Formula  Symmetry  Case  observed  Method  Result
orthorhombic Ni2SiAs  Pbca  -  -  DFT (r2SCAN)  Ni-3d N(E_F) per eV per Ni atom 0.38; Si-3p N(E_F) per eV per Si atom 0.22; As-4s N(E_F) per eV per As atom 0.050; As-4p N(E_F) per eV per As atom 0.28
trigonal NaPrFeH6 (sodium praseodymium iron hydride)  P3m1  -  -  DFT (r2SCAN)  Fe–H nearest-neighbor distance 1.59 angstrom; Na–H nearest-neighbor distance 2.39 angstrom; Pr–H nearest-neighbor distance 2.41 angstrom
monoclinic Ti-Pd-Cu compound Ti2Pd3Cu4  C2/m  -  -  DFT (r2SCAN)  interband imaginary permittivity ε″ at 3 eV 22; interband imaginary permittivity ε″ at 5 eV 6.8
CaCl2-type CaBr2  Pnnm  -  -  hybrid DFT (HSE06)  calculated smallest direct gap 5.93 eV; calculated E_g^SOC 5.76 eV; calculated minimum direct band gap with spin-orbit coupling 5.76 eV
Ag3Al4  R-3m  -  -  DFT (r2SCAN)  absorption cross section per unit volume of a small sphere in water from 400 to 700 nm 7.2 μm²/μm³; absorption cross section per unit volume of a small sphere in water from 700 to 1350 nm 2.1 μm²/μm³
tetragonal Ta-Mn-Pt compound TaMnPt6  P4/mmm  -  -  DFT (r2SCAN)  DOS(E_F) (with SOC) 0.45 per eV per atom; spin-orbit-corrected cohesive energy E_coh 5.86 eV atom⁻¹
rhombohedral Sr-Ni-Rh-Cu compound SrNiRhCu  R3m  -  -  DFT (r2SCAN)  density of states at the Fermi level 0.59 per eV per atom
Ag2Zn8Al3  P2/m  -  -  DFT (r2SCAN)  L* 90; CIELAB a* (+ red, − green) 0.00; yellowness (b*) -3; C* (CIELAB color) 3
triclinic Tl2HgPu3O12 (thallium mercury plutonium oxide)  P-1  -  -  r²SCAN+U  energy above the hull (EAH) 196 meV/atom; mass per unit volume 7.92 g cm⁻³
tetragonal Ti-Mo-Pd compound Ti6MoPd  I4/mmm  -  -  DFT (r2SCAN)  ΔE_f -0.16 eV atom⁻¹
monoclinic Cr4Mn2Zn3N3 (chromium manganese zinc nitride)  C2/c  -  -  DFT (r2SCAN)  ΔE_f -0.42 eV atom⁻¹
triclinic Li8Be5(BO3)6  P-1  -  -  r²SCAN shifted to the HSE06 gap  long-wavelength refractive index 1.59; ε_∞ 2.53; refractive index n (λ = 589 nm) 1.60; birefringence Δn at long wavelengths 0.058; Δn at 589 nm 0.060; Abbe's number 83
monoclinic CaVF5 (calcium vanadium fluoride)  C2/c  -  -  r²SCAN+U  calculated E_gap 1.88 eV
C13H4BF10NO2S  P-1  -  -  r²SCAN+rVV10  number of electrons in occupied 2p states per F atom 5.2; VBM-referenced center of mass of the occupied F 2p partial DOS -5.91 eV
hexagonal TaMoSe4 (tantalum molybdenum selenide)  P-6m2  -  -  r²SCAN+rVV10  interband imaginary permittivity ε″ at 3 eV 11; interband imaginary permittivity ε″ at 5 eV 11
monoclinic K2Nb3O5Cl7  C2/c  -  -  DFT (r2SCAN)  average K Bader charge 0.90 e; average Nb Bader charge 2.75 e; average O Bader charge -1.10 e; average Cl Bader charge -0.65 e
trigonal KTl3Mo2O8 (potassium thallium molybdenum oxide)  P-3m1  -  -  hybrid DFT (HSE06)  calculated E_gap 4.36 eV
monoclinic HfGe2O6  C2/c  -  -  r²SCAN shifted to the HSE06 gap  energy at which direct absorption first reaches 1 per micrometre 6.30 eV; calculated absorption onset relative to the band gap 0.34 eV; energy at which direct absorption first reaches 10 per micrometre 6.72 eV; direct optical absorption coefficient α at λ = 589 nm 0.00 per μm; ideal PCE at 0.5 μm absorber thickness (direct transitions only) 0.0 %
CuC4N2H4Cl2  C2/m  -  -  r²SCAN+rVV10  in-plane electron mass 9.5 m₀; electron effective mass for density of states calculations 9.2 m₀; electron effective density of states (Nc) at 300 K 7e+20 cm^-3; separation between the lowest conduction band and the next one of the same spin 0.40 eV; hole effective mass m_p* 5.7 m₀; effective hole mass in the layer plane 5.9 m₀
tetragonal Hf-Ga compound Hf2Ga  I4/mcm  -  volume = 19.74 Å³/atom (diffraction)  DFT (r2SCAN)  volume 19.6 Å^3/atom
mullite-type Al5O6(BO3)  -  -  -  DFT (r2SCAN)  effective mass of electrons 0.50 m₀
YMgPd2As2  P63/mmc  -  -  DFT (r2SCAN)  average interband ε₂ between 800 and 2500 nm 12
orthorhombic NiIrGe (nickel iridium germanide)  Pnma  -  -  DFT (r2SCAN)  ħω_p 3.24 eV; Fermi-surface rms average of v_F 2.91 ×10⁵ m/s; ρλ 15.7 ×10⁻¹⁶ Ω m²; lowest plasma frequency ω_p 3.05 eV; largest intraband plasma frequency 3.44 eV; ρ × λ (best axis) 13.7 ×10⁻¹⁶ Ω m²
orthorhombic Mg-In-Sn compound MgInSn3  Ama2  -  -  DFT (r2SCAN)  absorption cross section per unit volume of a small sphere in water from 400 to 700 nm 9.7 μm²/μm³; absorption cross section per unit volume of a small sphere in water from 700 to 1350 nm 2.8 μm²/μm³
orthorhombic Y2IrPdSi4 (yttrium iridium palladium silicide)  Amm2  193Ir Mössbauer spectroscopy  -  DFT (r2SCAN)  iridium isomer shift referenced to metallic iridium 0.97 mm/s
K2PbI4  Cmmm  -  -  r²SCAN+rVV10 shifted to the HSE06 gap  energy at which direct absorption first reaches 1 per micrometre 3.89 eV; calculated absorption onset relative to the band gap 0.21 eV; energy at which direct absorption first reaches 10 per micrometre 4.29 eV; direct optical absorption coefficient α at λ = 589 nm 0.00 per μm; ideal PCE at 0.5 μm absorber thickness (direct transitions only) 0.1 %
Ti6CoZn  I4/mmm  -  -  DFT (r2SCAN)  mean Bader atomic volume of titanium 14.9 Å3; mean Bader atomic volume of cobalt 18.8 Å3; mean Bader atomic volume of zinc 18.2 Å3
tetragonal Ca-Hf-Au compound CaHfAu4  P4/mmm  -  -  DFT (r2SCAN)  average Ca Bader charge 1.38 e; average Hf Bader charge 1.91 e; average Au Bader charge -0.82 e
GdFeO3  Pnma  155Gd Mössbauer spectrum  -  DFT (r2SCAN)  δ(Gd) relative to the SmPd3 source 0.54 mm/s; electric quadrupole interaction parameter eQV_zz for gadolinium -6.22 mm/s; EFG tensor eigenvalue V_zz for Gd -14.1 ×10²¹ V/m²; EFG asymmetry (Gd) 0.22
tetragonal Y-Rh-Zn-Ga compound Y2Rh5ZnGa2  P4/mbm  -  -  DFT (r2SCAN)  energy width ΔE of the hyperbolic window 0.00 eV; average interband ε₂ between 800 and 2500 nm 29
orthorhombic U2Ta6O19 (uranium tantalum oxide)  Cmcm  -  -  r²SCAN+U  hole effective density of states (Nv) at 300 K 7.9e+20 cm^-3; energy separation to the next valence band of the same spin 0.00 eV; depth of the opposite-spin valence-band top below the VBM 2.19 eV
orthorhombic Ca-Ni-Rh-Ga compound Ca2NiRhGa  Imm2  -  -  DFT (r2SCAN)  volume 19.7 Å^3/atom